Computed values

## SrCu, slab cut parallel to the (11-20) plane, ~8 Å thick, outermost Cu replaced by Au
optB88-vdW results
computed band gap: 0.00 eV

## MgPt2Si2 (space group C2/m), (010) surface, 6.8 Å film
r2SCAN+SOC results
computed band gap: 0.00 eV

## FeCo3Ni12 (space group Amm2)
DFT (PBEsol) results
computed band gap: 0.00 eV

## ZrNbMo2Cr4C4 (space group I4mm)
HISS results
computed band gap: 0.00 eV

## (100) TaNbWSi6 surface (space group Fmm2), film 6.9 angstroms in thickness
HSE03 results
computed band gap: 0.00 eV

## 16H polytype of CdI2 (space group P63mc), sheet, 2 layers
HSE12s results
computed band gap: 3.44 eV
experiment: bulk CdI2 (phase not stated): band gap 3.1 eV (bulk)

## PdNi, slab cut parallel to the (11-20) plane, ~8 Å thick, outermost Pd replaced by Pt
HSE06 hybrid DFT results
computed band gap: 0.00 eV

## V3Mo2Ru (space group Cmmm)
HSE06 hybrid DFT results
computed band gap: 0.00 eV

## Mg4Ag3Sn (space group R-3m)
HSE06 hybrid DFT results
computed band gap: 0.00 eV

## Zr3S2Te2Se2 (space group P1)
HSE06+D3(BJ) results
computed band gap: 0.65 eV

## K2PtSb2 (space group Cmcm)
DFT (PBEsol) results
remark: doubtful: the gap is so narrow that the bands may be crossed or inverted
computed band gap: 0.11 eV

## Mn2Al3Si2 (space group Cm)
HSE06 hybrid DFT results
computed band gap: 0.00 eV

## (11-20) GdGa2 surface (space group P6/mmm), film 8.4 angstroms in thickness
HSE06 hybrid DFT results
computed band gap: 0.00 eV

## (001) MgZnSi2O6 surface (space group C2/c), film 9.9 angstroms in thickness
HSE06 hybrid DFT results
computed band gap: 4.24 eV

## (100) K3NiO2 surface (space group P4_2/mnm), film 6.0 angstroms in thickness
HSE06 hybrid DFT results
computed band gap: 1.23 eV

## Zr3Pd4As4 (space group I-42m)
DFT (PBEsol) results
computed band gap: 0.57 eV

## NbW3Co8 (space group P-4m2)
HISS results
computed band gap: 0.00 eV

## WPd4 (space group I4/m)
BEEF-vdW results
computed band gap: 0.00 eV

## ordered MoSe0.5S1.5, ultrathin sheet
r2SCAN meta-GGA results
computed band gap: 1.65 eV

## V8N (space group P42/mnm), (100) surface, 12.9 Å film
r2SCAN+rVV10 results
computed band gap: 0.00 eV

## In2Ga3As2Sb3 (space group Imm2), (010) surface, 8.6 Å film
DFT (PBEsol) results
computed band gap: 0.35 eV

## (100) SrRhGa surface (space group P4/nmm), film 13.1 angstroms in thickness
r2SCAN meta-GGA results
computed band gap: 0.00 eV

## Sn3TeSe3 (space group P2_1/m)
HSE06 hybrid DFT results
computed band gap: 0.00 eV

## L10 VIr (space group P4/mmm), (101) surface, 17.4 Å film
HSE06 hybrid DFT results
computed band gap: 0.00 eV

## BaPb3S4 (space group P4/mmm)
M06-HF results
computed band gap: 6.31 eV

## PtAuAgZn (space group P4mm), (110) surface, 6.1 Å film
HSE06 hybrid DFT results
computed band gap: 0.00 eV

## GeAs2 (space group Pbam)
HSEsol results
computed band gap: 1.15 eV
experiment: band gap 1.06 eV

## (001) Ir2NiGe4 surface (space group C2/m), film 11.1 angstroms in thickness
HSE06 hybrid DFT results
computed band gap: 0.00 eV

## (11-20) PtPd2Ge4 surface (space group R-3m), film 3.9 angstroms in thickness
HSE06 hybrid DFT results
computed band gap: 0.00 eV

## HgGa4P4Se (space group R3m)
DFT (PBEsol) results
computed band gap: 0.75 eV

## (100) InTaO4 surface (space group Cmmm), film 16.9 angstroms in thickness
HSE06 hybrid DFT results
computed band gap: 1.98 eV

## (100) ordered TlBr0.8I0.2 surface (space group C2/m), film 6.8 angstroms in thickness
AM05 results
computed band gap: 2.31 eV